Computed values

Task: estimate the DFT-HSE06 result for CeO6Th2 [P-3m1].
Answer: theoretical electronic band gap 3.58 eV

Task: estimate the DFT-HSE06 result for BeMoO7Y2 [Cm].
Answer: theoretical electronic band gap 3.71 eV

Task: estimate the r2SCAN+rVV10 result for monoclinic lanthanum vanadate.
Answer: pressure dependence of the mean index of refraction d⟨n⟩/dP 5.30 10⁻³ per GPa, maximum stress-optic coefficient 8.76 per TPa, maximum M2 (longitudinal acoustic mode) 5.43 10⁻¹⁵ s³/kg and highest value of the Brillouin figure n⁷p²/(ρv) 228 10⁻⁹ m² s/kg

Task: estimate the DFT-r2SCAN result for As2CaO7Sr [P21/c].
Answer: theoretical electronic band gap 4.44 eV

Q: What does DFT-r2SCAN give for IrLiRu2 [P3m1]?
A: The intrinsic resistivity at 300 K is 11.4 uOhm cm.

Task: estimate the DFT-r2SCAN result for CClNPbS [C2/m].
Answer: crystal density 4.50 g/cm^3 and cohesive energy (E_coh) 4.25 eV/atom

Q: What does QSGW give for CsAu (cesium auride) [Pm-3m]?
A: The theoretical electronic band gap is 2.75 eV.
Experiment gives it an optical gap of 2.5 eV (strong excitonic absorption threshold, weaker absorption at lower energies, optical absorption).

Task: estimate the DFT-r2SCAN result for Ga2GeO5 [C2/c].
Answer: r2SCAN-BTE orientationally averaged lattice thermal conductivity at 300 K in the isotopically pure limit 7.30 W m⁻¹ K⁻¹ and τ_4ph⁻¹/τ_tot⁻¹ for heat-carrying modes (r2SCAN-BTE, T = 300 K) 8 %

Task: estimate the DFT-r2SCAN result for Br2Na2PbSe [I4/mmm].
Answer: conduction-band effective mass 0.19 m₀

Q: What does HSE06, of the electrons alone, at long wavelengths give for BeBiF7Hg2 [Pc]?
A: The birefringence is 0.291 and the refraction index is 1.674.

Q: What does scattering in proportion to the density of states in r2SCAN with spin-orbit coupling give for Hf2NiS4 [Cm] (temperature: 600, doping: 21)?
A: The S (n-type, 10²¹ cm⁻³, 600 K, 1/τ ∝ DOS) is -77 μV/K and the thermopower at 600 K for hole doping of 10²¹ cm⁻³ in the DOS scattering model is -1 μV/K.

Q: What does r2SCAN+D3 give for Ba2H6Os [Fm-3m]?
A: The formation enthalpy is -0.67 eV/atom.

Task: estimate the r2SCAN with the coupling to phonons result for C4Mo2ScTi [P-3m1].
Answer: γ (r2SCAN) 27.17 mJ/(mol K²)

Task: estimate the DFT-r2SCAN result for ZrCuSiAs-type AsLaOZn (temperature: 300).
Answer: LTC in the direction of easiest heat flow at 300 K from the phonon Boltzmann equation at the r2SCAN level 7.40 W m⁻¹ K⁻¹, r2SCAN phonon thermal conductivity κph in the direction of poorest heat conduction at 300 K 3.06 W m⁻¹ K⁻¹, maximum-to-minimum directional phonon thermal conductivity ratio at 300 K from the r²SCAN functional 2.4, r2SCAN-BTE orientationally averaged lattice thermal conductivity at 300 K in the isotopically pure limit 6.00 W m⁻¹ K⁻¹, r2SCAN average phonon linewidth-to-frequency ratio at 300 K 2.0 % and coherence fraction κC/(κP + κC) at 300 K from r2SCAN BTE calculations 2 %

Q: What does optB86b-vdW give for CaNH (calcium imide) [R3m]?
A: The theoretical electronic band gap is 1.79 eV.

Task: estimate the DFT-r2SCAN result for HgReO4 (mercury(I) perrhenate) [P-1].
Answer: cell volume per atom 17.6 Å³ per atom

Q: What does DFT-r2SCAN give for Hg3Li [P63/mmc]?
A: The reflectivity difference ΔR between polarisations at λ = 555 nm is 3 points and the median-to-maximum ratio of the plasma frequencies along the three principal axes is 0.81.

Q: What does r2SCAN+rVV10 give for Sc2Zn5 [P4/mbm]?
A: The maximum plasma frequency over all directions is 5.04 eV and the largest minus smallest principal plasma frequency is 0.90 eV.

Task: estimate the r2SCAN+rVV10 result for BrO6P4Rb [P6/mmm].
Answer: cell volume per atom 15.8 Å³ per atom

Task: estimate the r2SCAN, for the best-conducting or the mean polarisation result for AuLiSn [F-43m].
Answer: lowest plasmon energy (best-conducting or mean polarization) 3.30 eV

Q: What does r2SCAN+rVV10 give for RbGeH3 [Cm]?
A: The crystal density is 2.73 g/cm^3, the energy above the convex hull of competing phases is 23 meV atom⁻¹ and the cohesive energy (E_coh) is 2.56 eV/atom.

Q: What does r2SCAN+D4 give for Bi2Ga2Se5 [P-3m1]?
A: The formation enthalpy is -0.51 eV/atom.

Q: What does r2SCAN, of the electrons alone, at long wavelengths give for HgNiS2 [P21/c]?
A: The birefringence is 0.363 and the refraction index is 3.760.

Q: What does r2SCAN+rVV10 give for Ga4GeS4 [Cc]?
A: The cell volume per atom is 22.2 Å³ per atom.

Q: What does DFT-r2SCAN give for KLaNb4O12 [Amm2]?
A: The cell volume per atom is 13.8 Å³ per atom.

Task: estimate the DFT-r2SCAN result for Li2NaSb3Zn3 [P3m1].
Answer: cell volume per atom 21.3 Å³ per atom

Task: estimate the r2SCAN+rVV10 result for Sb2SiS3F4 [C2].
Answer: crystal density 2.96 g/cm^3, energy above the convex hull of competing phases 63 meV atom⁻¹ and cohesive energy (E_coh) 4.12 eV/atom

Task: estimate the PBE, for the best-conducting or the mean polarisation result for GaPdY [Pnma] (wavelength: 633, thickness: 10).
Answer: lowest plasmon energy (best-conducting or mean polarization) 12.90 eV

Q: What does DFT-r2SCAN give for Ni7Ga8 [Pm-3m]?
A: The B0 is 163 GPa.

Q: What does DFT-HSE06 give for wurtzite mercury sulfide?
A: The cell volume per atom is 26.0 Å³ per atom.
Experiment gives HgS (F-43m) a volume of 25.05 Å³/atom (diffraction).

Q: What does PBEsol, harmonic give for CsCuLa2Se4 [Cmcm] (element: Cu)?
A: The lowest Γ-point optical phonon frequency (PBEsol, negative if imaginary) is 33 cm⁻¹, the highest Γ-point phonon frequency without LO-TO splitting (PBEsol) is 202 cm⁻¹, the minimum phonon wavenumber over wave vectors that double the unit cell (DFT-PBEsol, negative when imaginary) is 20 cm⁻¹, the PBEsol minimum phonon frequency ω_min (negative if imaginary, otherwise set to 0) is 0 cm⁻¹, the PBEsol highest phonon frequency ω_max is 215 cm⁻¹ and the ⟨ωph⟩ from PBEsol is 113 cm⁻¹.

Q: What does DFT-HSE06 give for NaO6ScTi2 [Pmc21]?
A: The formation enthalpy is -3.14 eV/atom.